Experiment gives HgO (Imm2) a volume of 16.13 Å³/atom (diffraction). Within r²SCAN, tetragonal mercuric oxide is found to have a volume of 14.3 Å³ per atom.
Within r2SCAN+rVV10, Cs3Te2S [P-62m] is found to have a bulk modulus of 14 GPa.